First-principles data

CsAgO [I4/mmm] by PET-OMAD-S (machine-learned potential) → volume per atom 26.1 Å³/atom; vs measured: volume 26.96 Å³/atom (diffraction)
Ba2Ni4Zn3Ga [P-4m2] by SevenNet-0 (machine-learned potential) → ΔH_f -0.19 eV atom⁻¹